First-principles data

crystal & space group & case & theory & remark & result & experiment \\
\hline
Zn$_{3}$Al$_{2}$Sn$_{3}$N$_{8}$ & P$\bar{4}$, tetragonal & - & DFT-HSE06 & - & computed widest gap near the Fermi level 1.824 eV; computed gap between filled and empty levels 1.824 eV & - \\
stannite SnHgCu₂Te₄ & - & - & B3PW91 & doubtful & computed widest gap near the Fermi level 0.586 eV; computed gap between filled and empty levels 0.586 eV & - \\
kesterite-type Cu$_{2}$ZnSnS$_{4}$ & - & Pb at the Zn position, 1/4 substitution & DFT-r2SCAN & - & computed widest gap near the Fermi level 0.385 eV; computed gap between filled and empty levels 0.385 eV & - \\
BeSiP$_{2}$ & I$\bar{4}$2d, tetragonal & - & r2SCANh & - & computed widest gap near the Fermi level 1.962 eV; computed gap between filled and empty levels 1.962 eV & - \\
BaHOCl & Pnma & - & revTPSS & - & computed widest gap near the Fermi level 5.272 eV; computed gap between filled and empty levels 5.272 eV & - \\
BaSr$_{2}$O$_{3}$ & Immm, orthorhombic & Ca at the Ba position, 11.1% Ca-doped & DFT-HSE06 & - & computed widest gap near the Fermi level 3.934 eV; computed gap between filled and empty levels 3.934 eV & - \\
CdIn$_{2}$O$_{4}$ & I4$_{1}$/amd, tetragonal & - & DFT-r2SCAN & - & computed widest gap near the Fermi level 1.533 eV; computed gap between filled and empty levels 1.533 eV & - \\
monoclinic AlNbO$_{4}$ & - & Hf at the Al position, 25% Hf-doped & DD-RSH-CAM & - & computed widest gap near the Fermi level 3.936 eV; net spin moment of the cell 1 μB; largest spin moment on one atom 0.766 μB & - \\
Mg$_{2}$SiO$_{4}$ & Cmc2$_{1}$, orthorhombic & Mn at the Mg position (6-fold site), 1/12 substitution & HSE12 & - & computed widest gap near the Fermi level 5.649 eV; computed gap between filled and empty levels 5.649 eV; net spin moment of the cell 5 μB; largest spin moment on one atom 4.289 μB & undoped Mg2SiO4 (forsterite, olivine, Pnma): band gap = 8.8 eV (approximate) \\
RaMoF$_{6}$ & R$\bar{3}$m, rhombohedral & S at the F position, 1/18 substitution & DFT-r2SCAN & doubtful: the cells may differ in a second way, such as a distortion that only some of them made, so their differences needn't come from the stated change & computed widest gap near the Fermi level 1.923 eV; computed gap between filled and empty levels 0.581 eV & - \\
LiTl$_{2}$GaF$_{6}$ & P$\bar{3}$m1, trigonal & - & GW (G0W0@r2SCAN) & - & computed widest gap near the Fermi level 7.911 eV; computed gap between filled and empty levels 7.911 eV & - \\
FeB4O7 & Cmcm & Mn substituting for Fe, 1 in 4 & DFT-HSE06 & doubtful & computed widest gap near the Fermi level 3.916 eV & - \\
TiIrZnGa & F$\bar{4}$3m, cubic & - & WC & - & computed widest gap near the Fermi level 0.281 eV; computed gap between filled and empty levels 0.281 eV & - \\
K$_{2}$MnSe$_{2}$ & Ibam, orthorhombic & - & DFT-HSE06 & not the ground state & computed widest gap near the Fermi level 2.589 eV; computed gap between filled and empty levels 2.589 eV; largest spin moment on one atom 4.512 μB & - \\
Ga6P5Sb & P3m1 & - & DFT-HSE06 & - & computed widest gap near the Fermi level 0.240 eV; computed gap between filled and empty levels 0.240 eV & - \\
Hf$_{3}$Zr$_{2}$S$_{5}$Se$_{5}$ & P3m1, trigonal & neutral S on the Se site (site 1 of 5), 45-atom simulation cell & HSE06+D3(BJ) & - & computed widest gap near the Fermi level 1.282 eV; computed gap between filled and empty levels 1.282 eV & - \\
LiNbO3-type ZnGeO$_{3}$ & R3c, rhombohedral & Au at the Zn position, 1/8 substitution & r2SCAN+D3(BJ)-ATM & - & computed widest gap near the Fermi level 0.727 eV; computed gap between filled and empty levels 0.727 eV & - \\
Cd$_{3}$ZnO$_{4}$ & Pmn2$_{1}$, orthorhombic & Bi at the Cd position (site 1 of 2), 1/12 substitution & DFT-HSE06 & - & computed widest gap near the Fermi level 1.603 eV; computed gap between filled and empty levels 0.000 eV & undoped Cd3ZnO4 (alloy, Fm-3m): optical gap = 2.8 eV \\
wolframite-type MgWO$_{4}$ & - & Bi at the Mg position, 1/4 substitution & DFT-HSE06 & - & computed widest gap near the Fermi level 2.564 eV; computed gap between filled and empty levels 0.759 eV; net spin moment of the cell 1 μB; largest spin moment on one atom 0.483 μB & MgWO4 (P2/c): optical gap = 4.17 eV (at an unstated temperature, by ultraviolet–visible spectroscopy, on a sample made by solid-state reaction) \\
GaTaO$_{4}$ & Pnc2, orthorhombic & neutral Ga on the Ta site, 24-atom simulation cell & DFT-HSE06 & - & computed widest gap near the Fermi level 3.050 eV; computed gap between filled and empty levels 1.990 eV; net spin moment of the cell 2 μB; largest spin moment on one atom 0.809 μB & undoped GaTaO4 (P2/c): band gap = 4.61 eV (powder, diffuse reflectance) \\
M-GdNbO$_{4}$ & - & H at the O position (4-fold site), 12.5% H-doped & revPBE0 & - & computed widest gap near the Fermi level 3.345 eV; net spin moment of the cell 15 μB; largest spin moment on one atom 6.848 μB & undoped GdNbO4 (monoclinic fergusonite, C2/c): band gap = 4.93 eV (powder, UV-vis diffuse reflectance) \\
Cu$_{4}$In$_{3}$GaO$_{8}$ & P2/m, monoclinic & - & DD-RSH-CAM & - & computed widest gap near the Fermi level 2.580 eV; computed gap between filled and empty levels 2.580 eV & - \\
MgCdZn$_{2}$Te$_{4}$ & R3m, rhombohedral & As at the Te position (next to 1 Cd and 3 Zn), 1/16 substitution & vdW-DF3-opt2 & - & computed widest gap near the Fermi level 0.837 eV; computed gap between filled and empty levels 0.000 eV & - \\
LaNbO$_{4}$ & I4$_{1}$/a, tetragonal & - & DFT-HSE06 & - & computed widest gap near the Fermi level 5.770 eV; computed gap between filled and empty levels 5.770 eV & LaNbO4 (monoclinic fergusonite, C2/c): band gap = 4.35 eV (powder, UV-vis diffuse reflectance) \\